DFT results

* WO3 [P4/nmm]: PET-MAD-S 1.6 (machine-learned potential) volume 13.9 Å³/atom; vs expt.: volume = 13.83 Å³/atom (diffraction)
* Cs2SnPCl [P-6m2]: DFT-LDA volume 38.9 Å³/atom